Calculated properties

[r2SCAN+rVV10] InTe (space group P63/mmc): volume = 35.9 Å3/atom [expt.: InTe (Fm-3m): volume 29.22 Å³/atom (diffraction)]
[HSEsol] orthorhombic Na4Li5Cu5SiTe9 (space group C222_1): heat of formation = -0.68 eV atom⁻¹
[the RPA on formation and cohesion (on r2SCAN's orbitals)] tetragonal VNi6Si (space group P4/mmm): formation energy E_f at the RPA level = -0.27 eV atom⁻¹
[PBEsol+DMFT at 600 K with a fixed double counting] orthorhombic LaCoNi4 (space group Cmmm), double counting: fixed, bands: pbesol, kelvin: 600: relative DMFT spectral weight of the magnetic ions at the poorer gap edge (taken as 0 for no gap or a gap set by a wide band) = 0.00 %
[the RPA on a second structure type (on r2SCAN's orbitals)] cubic silver iodide (space group F-43m), type: rock salt: ΔE_RPA (rock salt − this phase) = 36 meV per atom, abs(E_RPA − E_RPA(rock salt)) = 36 meV per atom
[DFT (r2SCAN)] tetragonal WTc4 (space group I4/m): K_0 = 315 GPa
[DFT (r2SCAN)] tetragonal CaTiN2 (space group P4/nmm): calculated density = 3.58 g/cm³, atomisation energy per atom = 5.73 eV atom⁻¹
[DFT (r2SCAN)] Bi2O3 (space group I213): net spin moment = 0.00 μB/atom